First-principles data

crystal; space group; system; method; remark; result; measured
LuCuH₂F₂; R3m; -; PBE+D3(BJ); -; volume 13.0 Å³ per atom; -
HfTi3O8; P2; +2% biaxial strain in the (001) plane; DFT (PBEsol); -; "hole mass (harmonic mean over directions) 1.685 m_e; energy relative to the unstrained cell 8.201 meV/atom; mean in-plane stress, positive in tension 6.286 GPa"; -
B6P; R-3m; -; AM05; without LO-TO splitting; highest zone-center phonon 1060 cm⁻¹; -
SnSb₂Se₂Te₂; -; two-dimensional (2D) nanosheet, +0.8% uniaxial strain along the shortest lattice vector; DFT (PBE); -; calculated band gap 0.15 eV; -
La2Y2Si3; P-6m2; -; DFT (PBE); -; formation energy -0.38 eV per atom; -
SnO; -; sheet, on the lattice of CdO; DFT (PBE); -; calculated band gap 2.11 eV; -
KInP2S7; C2; -; DFT (PBEsol); -; volume 24.7 Å³ per atom; volume 24.74 Å³/atom (diffraction)
AgAl₃; Pm3̄m; -; DFT (PBE); -; "density of states within about 0.2 eV of the Fermi level 0.335 states/eV per atom; mean Fermi velocity 13.35 10⁵ m/s"; -
BaSrZr₂O₆; Imm2; pressurized to 8 GPa; DFT (r2SCAN); doubtful; hole mass (harmonic mean over directions) 2.490 m_e; -
1T-LiTiS₂; P3̄m1; -; DFT (PBEsol); -; "resistivity times mean free path, ρλ (in the basal plane) 10.48 10⁻¹⁶ Ω m²; resistivity times mean free path, ρλ (along c) 51.41 10⁻¹⁶ Ω m²"; -
Ta₃NbS₇Se; P3m1; -; r²SCAN+SOC; doubtful: it includes the strain energy of another functional's geometry; formation energy -1.16 eV per atom; -
HfZrO₄; P2₁/m; -; DFT-LDA; -; calculated smallest direct gap 4.233 eV; -
PbS₂O₅; P2₁/c; (001) biaxial strain, ε = +3%; TPSS; doubtful; electron effective mass 1.56 electron masses; -
LiMn3Co4O12; Im-3; -; PBE+U; -; lattice constant a 7.269 Å; -
Na₂Hf₂O₅; P4/mmm; -; PBE0@PBE; -; calculated smallest direct gap 4.960 eV; -
BaSrTi₂O₆; P4/mmm; ε_[001] = +1%, uniaxial; DFT (PBE); -; volume 12.7 Å³ per atom; -